Simulation summary

Formula & Space group & Case & Method & Remark & Result & expt. \\
\hline
MnS$_{6}$Y$_{2}$Zr & R3, #146 & neutral S$_\text{i}$ center, 30-atom simulation cell & PBEsol+DMFT & - & highest long-lived on-site d-electron moment in the paramagnetic (PM) phase 4.750 Bohr magnetons; max. instantaneous d moment 4.777 Bohr magnetons & - \\
YNbO4 & P2/c & - & DFT-PBEsol & - & mean atomic volume 12 A^3/atom & YNbO4 (C2/c): volume = 12.22 Å³/atom (diffraction) \\
Se$_{2}$Zr & Fd-3m, #227 & - & GFN1-xTB (tight binding) & - & longitudinal acoustic velocity (polycrystalline average) 2.925 km/s; shear sound speed (polycrystalline) 1.641 km/s; θ$_{D}$ from the mean sound velocity 182.6 K & - \\
BeCd$_{4}$Te$_{5}$ & Imm2, #44 & - & DFT-HSE06 & - & calculated direct band gap 1.792 eV & - \\
Cu$_{2}$HfS$_{2}$Se & C2/m, #12 & - & DFT-HSE06 & - & mean atomic volume 20 A^3/atom & - \\
(110) AlCoY$_{2}$ surface & P4/mmm, #123 & 7.2 Å thick film & DFT-PBEsol & - & surface energy per unit area 1.4 J/m2 & - \\
CoNiCuAl & F-43m & (110) surface, 4.0 Å film & EAM (force field) & - & surface energy per unit area 1.4 J/m2 & - \\
As$_{2}$Cu$_{3}$Fr$_{3}$ & R-3m, #166 & Sn$_\text{As}$ center, 1-in-8 replacement & DFT-HSE06 & doubtful & calculated widest band gap in the vicinity of the Fermi level 0.528 eV & - \\
(100) InNi$_{2}$Pu$_{2}$ surface & P4/mbm, #127 & 14.2 Å thick film & DFT (LDA) & not the ground state & DOS near E$_{F}$ (about ±0.2 eV) 3.558 states/eV per atom; degree of spin polarisation around E$_{F}$ 84.49 %; largest atomic spin magnetic moment 5.286 Bohr magnetons & - \\
LaNi6Si4 & P-6m2 & Ga substituting for Si (9-fold site), 1 in 12 & DFT (LDA) & doubtful: it includes the strain energy of another functional's geometry & energy of substitution 0.8 eV & - \\
(010) AlInN$_{3}$Sc surface & C2/c, #15 & 14.0 Å thick film & HISS & - & calculated band-gap energy 1.1 eV & - \\
AsHf$_{8}$Ni$_{4}$P$_{3}$ & Cm, #8 & - & MACE-MPA-0 (machine-learned potential) & - & bulk modulus B$_{0}$ 153 GPa & - \\
BiO$_{6}$Sr$_{3}$ & R-3, #148 & - & DFT-PBEsol & - & DOS near E$_{F}$ (about ±0.4 eV) 1.069 states/eV per atom & - \\
HfO$_{6}$Pt$_{2}$ & P-31m, #162 & - & DFT-PBEsol & - & minimum optical phonon frequency ω$_{min}$ at the Γ point (imaginary modes negative) 153.4 cm⁻¹ & - \\
BaPtSi3 & I4mm & (100) surface, 8.8 Å film & DFT-PBEsol & - & vacuum work function 3.7 eV & - \\
CoCNO$_{2}$H$_{5}$Cl$_{2}$ & C2/c, #15 & neutral Va$_\text{O}$ center, 48-atom simulation cell, with respect to the elemental phases & rVV10 & doubtful: the cell isn't fully relaxed & ΔE$_{f}$ 3.7 eV & - \\
(100) LaOSn surface & P4/nmm, #129 & 6.1 Å thick film & HSEsol & - & DOS near E$_{F}$ (about ±0.2 eV) 0.130 states/eV per atom & - \\
InGaAs2 & Pmm2 & S substituting for As (next to 3 Ga and 1 In), 1 in 12 & rVV10 & doubtful: it includes the strain energy of another functional's geometry & energy of substitution -0.3 eV & - \\
(001) RbSe$_{2}$Ti surface & C2/c, #15 & 5.5 Å thick film & GAM & - & vacuum work function 4.0 eV & - \\
(100) Ag$_{2}$Al surface & P4/nmm, #129 & 4.3 Å thick film & MS-PBEl & - & calculated band-gap energy 0.0 eV & - \\
InRh$_{5}$Ta$_{4}$ & P4/mmm, #123 & - & WC & doubtful: it includes the strain energy of another functional's geometry & formation enthalpy -0.5 eV/atom & - \\
(111) Ni$_{3}$Rh surface & Pm-3m, #221 & 8.2 Å thick film & DFT-PBEsol & - & degree of spin polarisation around E$_{F}$ -50.52 %; largest atomic spin magnetic moment 0.725 Bohr magnetons; magneto-crystalline anisotropy energy per atom (positive values indicate an easy axis) -0.048 meV atom⁻¹; MCA energy per film area (positive: easy axis, negative: easy plane) -0.560 mJ/m²; orbital magnetic moment of the most magnetic element 0.052 Bohr magnetons & - \\
ZrZn3 & P63/mmc & (0001) surface, 10.8 Å film & DFT-PBEsol & - & vacuum work function 3.9 eV & - \\
(001) AsScSe surface & Pnma, #62 & 9.0 Å thick film & HISS & - & EA 4.3 eV & - \\
MoNb$_{2}$Se$_{2}$Te$_{4}$ & P3m1, #156 & P$_\text{Se}$ center (site 1 of 2), 1-in-8 replacement & r2SCAN+rVV10 & - & unit-cell edge length a 3.544 Å; c-axis length 21.12 Å; mean distance between the dopant and its 3 nearest neighbours 2.457 Å; volume change per atom -0.670 % & - \\
Cs3Rb2CuBiSb & R3m & - & DFT-PBEsol & - & electron band mass 0.17 m₀ & - \\
(100) PtRhScSn surface & I-4m2, #119 & 8.4 Å thick film & DFT-r2SCAN & - & average distance from each atom to its closest neighbor 2.712 Å; extent of the slab's atomic coordinates along the surface normal 6.841 Å; minimum nearest-neighbour distance 2.561 Å & - \\
(101) F$_{8}$Fe$_{2}$Mn surface & I-42m, #121 & 4.3 Å thick film & DFT-PBEsol & not the ground state & vacuum work function 6.5 eV & - \\
(0001) Nb$_{4}$W$_{3}$ surface & R-3m, #166 & 19.4 Å thick film & optB86b-vdW & doubtful & DOS near E$_{F}$ (about ±0.2 eV) 0.710 states/eV per atom & - \\
YLuNi2In4 & Amm2 & - & DFT-HSE06 & - & calculated band-gap energy 0.0 eV & - \\
In$_{3}$Se$_{2}$ & C2/m, #12 & - & DFT-r2SCAN & - & DOS near E$_{F}$ (about ±0.4 eV) 0.282 states/eV per atom & - \\
Al$_{6}$CuNi$_{3}$ & P3m1, #156 & - & DFT-r2SCAN & - & unit-cell edge length a 4.029 Å; c-axis length 9.777 Å & - \\